C10H8FNO4 (P-1): theory against experiment

Volume
- calculated, r2SCAN+rVV10: 9.34 Å³/atom
- experiment: 10.18 Å³/atom (293 K, diffraction)